First-principles data

Fe2Mn2PdZn in P4/nmm by r²SCAN => volume per atom 13.6 A^3/atom
H6Li2O6Pt in P312 by r²SCAN+rVV10 => volume per atom 7.6 A^3/atom
Rb3Sb7 in R-3 by r²SCAN+rVV10 => volume per atom 41.3 A^3/atom
BiCrO6SrTc in R3 by r²SCAN+U => volume per atom 12.2 A^3/atom
Zn(OH)2·3H2O in P1 by r²SCAN+rVV10 => volume per atom 7.4 A^3/atom
NSbThZn in P4/nmm by r²SCAN => volume per atom 21.2 A^3/atom
Mg2ScRuO6 in P1 by r²SCAN => volume per atom 10.7 A^3/atom
Cs2F5NbO in I4mm by r²SCAN+rVV10 => volume per atom 20.6 A^3/atom
Ir2LaRuSi2 in Imma by r²SCAN => volume per atom 16.6 A^3/atom
F5KMnPd in Amm2 by r²SCAN+U => volume per atom 14.6 A^3/atom
RbCrF4 in P4/mbm by r²SCAN+rVV10 => volume per atom 14.6 A^3/atom
Co2TlZr in Fm-3m by r²SCAN => volume per atom 16.0 A^3/atom
AlLuPt in Pnma by r²SCAN => volume per atom 18.7 A^3/atom
CsInSe2 in C2/c by r²SCANh => volume per atom 38.4 A^3/atom
O6Ra2WZn in P63mc by r²SCAN => volume per atom 14.6 A^3/atom
cubic perovskite LaO3Ti, NM calculation by GGA-PBE => volume per atom 12.4 A^3/atom; vs experiment: LaO3Ti (Pm-3m): volume = 12.05 Å³/atom (diffraction)